DFT results

Re$_{2}$Al (I4/mmm, no. 139) / B3LYP / V/N: 14.5 Å3/atom
Bi$_{7}$O$_{5}$F$_{11}$ (C2, no. 5) / revPBE+D3 / V/N: 15.2 Å3/atom; vs measured: volume 14.85 Å³/atom (293 K, diffraction)